{"compound": "Bi4Ta2O11", "space_group": "No. 2", "method": "GW (G0W0@r2SCAN)", "computed widest band gap in the vicinity of the Fermi level [eV]": 3.980, "computed electronic gap between occupied and empty levels [eV]": 3.980}
{"compound": "Li4WO5", "space_group": "P-1", "system": "Co substituting for Li (site 2 of 5), 1 in 16", "method": "EV93", "computed widest band gap in the vicinity of the Fermi level [eV]": 1.155, "computed electronic gap between occupied and empty levels [eV]": 0.969, "measured": "undoped Li4WO5 (P-1): band gap 4.12 eV (powder, UV-Vis diffuse reflectance)"}
{"compound": "NbVI6", "space_group": "No. 162", "system": "neutral copper interstitial, 24-atom cell", "method": "HISS", "remark": "doubtful", "computed widest band gap in the vicinity of the Fermi level [eV]": 0.736, "net μ_spin per cell [Bohr magnetons]": 5}
{"compound": "In5AlP2As4", "space_group": "P1", "system": "Ga substituting for In (site 1 of 5), 1 in 15", "method": "HSE06", "computed widest band gap in the vicinity of the Fermi level [eV]": 1.075, "computed electronic gap between occupied and empty levels [eV]": 1.075}